First-principles data

Compound; Symmetry; expt.; Method; Remark; Result
AgCs2Cl3; Pnma; -; r2SCAN+SOC; -; "valence-band spin-splitting energy 0.00 meV; spin-splitting parameter α of the valence band 0.00 eV Å; conduction-band spin splitting Δc 0.00 meV; conduction band spin splitting parameter αc 0.00 eV Å"
Al3AgY2; Cm; -; r2SCAN meta-GGA; -; "avg. Bader vol. (Y) 17.0 Å³; avg. Bader vol. (Ag) 28.8 Å³; avg. Bader vol. (Al) 21.8 Å³"
Zr2BSe; R-3m; -; r2SCAN meta-GGA; -; "plasma frequency 4.43 eV; rms band velocity at the Fermi level 6.44 ×10⁵ m/s; ρ0λ product 16.1 ×10⁻¹⁶ Ω m²; ħω_p,min 1.81 eV; max. plasma freq. 5.28 eV; ρ × λ (best axis) 11.4 ×10⁻¹⁶ Ω m²"
C5H4N2O7U; P2_1/c; -; r2SCAN+rVV10 shifted to the HSE06 gap; -; "n∞ 1.81; ε∞ 3.28; index of refraction n for 589 nm light 1.85; birefringence in the long-wavelength limit 0.234; birefringence value (Δn) at λ = 589 nm 0.261; Abbe coefficient 28"
C8H13Br2NO4; P2_1; -; r2SCAN+rVV10 shifted to the HSE06 gap; -; "optical absorption edge at 1 μm⁻¹ (direct transitions only) 4.75 eV; calculated optical absorption onset relative to Eg 0.17 eV; optical absorption edge at 10 μm⁻¹ (direct transitions only) 6.05 eV; direct contribution to the absorption coefficient at 589 nm 0.00 per μm; ideal PCE at 0.5 μm absorber thickness (direct transitions only) 0.0 %"
Pd8Mg2P; P4/mmm; -; r2SCAN meta-GGA; -; "Vzz at the Mg nucleus 0.05 ×10²¹ V/m²; EFG asymmetry parameter η at the Mg site 0.00; magnitude of the Mg quadrupole coupling constant 0.259 MHz; highest NQR transition frequency for Mg 0.078 MHz; Vzz at the P nucleus 0.69 ×10²¹ V/m²; EFG asymmetry parameter η at the P site 0.00"
Fe2Na3S4; Pnma; -; r2SCAN meta-GGA; -; "density-of-states mass of conduction electrons 6.5 m₀; 300 K effective density of conduction-band states NC 4.1e+20 per cm³; splitting between the lowest CB and the next like-spin CB 0.00 eV; effective mass of a hole (m*h) 8.7 m₀; DOS effective mass m*_DOS (holes) 10 m₀; 300 K effective density of valence-band states NV 8.2e+20 per cm³"
UK2O4; Pbam; UK2O4 (I4/mmm): formation enthalpy -1920 kJ/mol (298.15 K, solution calorimetry); r2SCAN meta-GGA; -; formation energy from the elements -2.8 eV per atom
VSm7O4Se8; Pbam; volume 21.67 Å³/atom (diffraction); r2SCAN meta-GGA; -; volume per atom 22 A^3/atom
Pt3Sc4; R-3; -; r2SCAN meta-GGA; -; minimum scandium–platinum bond distance d_min 2.71 Å
HfCdCsF7; Cmcm; -; HSE06 hybrid DFT; -; calculated bandgap energy 7.4 eV
Al4MgSc5; P4/mmm; -; r2SCAN meta-GGA; -; "unscreened plasma energy of the conduction electrons 3.02 eV; smallest eigenvalue of the unscreened plasma frequency tensor 2.39 eV; energy of the lowest plasmon mode 14.01 eV; negative of the ratio of the real to the imaginary part of the permittivity at 633 nm 0.10; solar absorptance of an opaque sample 43 %; visible light transmittance of a 10 nm film 19 %"
Li7In2; P-3m1; -; r2SCAN meta-GGA; -; "In 5s electron count per atom (filled states) 1.5; normalized first moment of the occupied In 5s projected density of states about EF -5.25 eV; In 5p electron count per atom (filled states) 3.2; normalized first moment of the occupied In 5p projected density of states about EF -1.17 eV"
Ba4Te3S; P2/c; -; r2SCAN+rVV10; -; "hole effective mass mh* at 9° to the [10−1] axis 0.57 m₀; hole effective mass mh* at 9° to the [101] axis 0.98 m₀; mh* (∥ b) 1.1 m₀"
B2 TaRu; Pm-3m; -; r2SCAN meta-GGA; -; "unscreened plasma energy of the conduction electrons 6.40 eV; energy of the lowest plasmon mode 16.33 eV; solar absorptance of an opaque sample 42 %; visible light transmittance of a 10 nm film 25 %; average interband ε₂ between 800 and 2500 nm 25"
GaFeMnO4; Imma; -; r2SCAN+U; -; "effective mass of electrons along the crystallographic b axis 1.2 m₀; effective electron mass in the c direction 6.0 m₀; conduction-band effective mass along a 6.8 m₀"
PtIrV6; Pm-3; -; r2SCAN meta-GGA; -; "avg. Bader vol. (V) 10.6 Å³; avg. Bader vol. (Ir) 22.8 Å³; avg. Bader vol. (Pt) 22.3 Å³"
Cr2LiK3O8; P-3m1; -; r2SCAN meta-GGA; -; "density-of-states mass of conduction electrons 18 m₀; 300 K effective density of conduction-band states NC 1.9e+21 per cm³; gap to the next-higher conduction band 0.00 eV; effective mass of a hole (m*h) 4.4 m₀; DOS effective mass m*_DOS (holes) 12 m₀; 300 K effective density of valence-band states NV 1.1e+21 per cm³"
Ru4Zr5Hf; P4/mmm; -; r2SCAN meta-GGA; -; density of states at the Fermi level 0.44 per eV per atom
GdH2Cl; R-3m; -; r2SCAN+rVV10; -; "density-of-states mass of conduction electrons 5.6 m₀; 300 K effective density of conduction-band states NC 3.3e+20 per cm³; splitting between the lowest CB and the next like-spin CB 0.19 eV; effective mass of a hole (m*h) 0.37 m₀; DOS effective mass m*_DOS (holes) 1.0 m₀; 300 K effective density of valence-band states NV 2.5e+19 per cm³"
BiRhTeO6; P-31c; -; r2SCAN shifted to the HSE06 gap; -; "calculated optical absorption onset relative to Eg 0.15 eV; optical absorption edge at 10 μm⁻¹ (direct transitions only) 3.89 eV; direct contribution to the absorption coefficient at 589 nm 0.00 per μm; ideal PCE at 0.5 μm absorber thickness (direct transitions only) 7.5 %"
CuYBaTeS2; Cmcm; -; r2SCAN+rVV10; elastically unstable; "elastic modulus c11 119 GPa; elastic modulus c12 33.2 GPa; elastic modulus c13 13.5 GPa; elastic modulus c22 63.0 GPa; elastic modulus c23 21.4 GPa; elastic modulus c33 85.8 GPa"
Sr2HfPd3Sb4; P-4m2; -; r2SCAN meta-GGA; -; "mean net atomic charge of Sr from Bader analysis 1.44 e; mean net atomic charge of Hf from Bader analysis 1.45 e; mean net atomic charge of Pd from Bader analysis -0.75 e; mean net atomic charge of Sb from Bader analysis -0.52 e"
NaTl2InBr6; R-3; -; r2SCAN+rVV10; -; "hole effective mass in the ab plane 2.6 m₀; hole mass parallel to the c-axis 2.8 m₀"
ZnTl2SiSe4; I-42m; -; r2SCAN+rVV10 shifted to the HSE06 gap; -; "calculated optical absorption onset relative to Eg 0.92 eV; optical absorption edge at 10 μm⁻¹ (direct transitions only) 2.44 eV; direct contribution to the absorption coefficient at 589 nm 2.8 per μm; ideal PCE at 0.5 μm absorber thickness (direct transitions only) 11.8 %"
TiCoIrZn; F-43m; -; r2SCAN meta-GGA; -; magnetic moment 0.0 Bohr magnetons per atom
Ti2Pt9Sn; P4/mmm; -; r2SCAN meta-GGA; -; "optical dielectric constant (real part, 633 nm) 23; imaginary part of the dielectric constant at a wavelength of 633 nm 38"
LiSi; I41/a; -; r2SCAN meta-GGA; -; "absorptive part of the interband relative permittivity at 3 eV 17; absorptive part of the interband relative permittivity at 5 eV 10"
Bi2YLi3S6; C2/m; -; r2SCAN meta-GGA; -; "minimum lithium–sulfur bond distance d_min 2.71 Å; minimum yttrium–sulfur bond distance d_min 2.75 Å; minimum bismuth–sulfur bond distance d_min 2.80 Å"
Ba3SbP; P2_1/c; -; r2SCAN+rVV10; -; ΔE(VB1–VB2) 0.00 eV
CuCeTlS3; Cmcm; -; r2SCAN meta-GGA; -; "avg. Bader vol. (Tl) 30.2 Å³; avg. Bader vol. (Ce) 18.2 Å³; avg. Bader vol. (Cu) 13.2 Å³; avg. Bader vol. (S) 28.1 Å³"
Co2ThSi2; I4/mmm; -; r2SCAN meta-GGA; -; "avg. Bader vol. (Th) 20.4 Å³; avg. Bader vol. (Co) 13.6 Å³; avg. Bader vol. (Si) 15.4 Å³"